Formula  Symmetry  System  Method  Remark  Result  observed
CaY4AgAlBi  Fmmm  -  r2SCAN meta-GGA  -  shear modulus 29 GPa; Young's modulus 73 GPa  -
magnesium aluminum telluride MgAl2Te4  R-3m  -  HSE06 hybrid DFT  -  theoretical energy band gap 1.38 eV  -
PbCrO4  I41/amd  -  r2SCAN meta-GGA  -  bulk modulus 66 GPa  PbCrO4 (P21/c): bulk modulus 57 GPa (powder, 295 K, X-ray diffraction in a diamond cell)
barium tin oxide Ba8SnO6  I4/mmm  (100) face  r2SCAN meta-GGA  on (100), C next to Ba, H to Ba and O  energy barrier for dissociating gaseous CH4 on the surface (r²SCAN) 0.40 eV; DFT-r2SCAN reaction barrier for CH4 dissociation from the adsorbed molecular precursor 0.57 eV; DFT-r2SCAN transition-state energy for bond cleavage in CH4 0.40 eV  -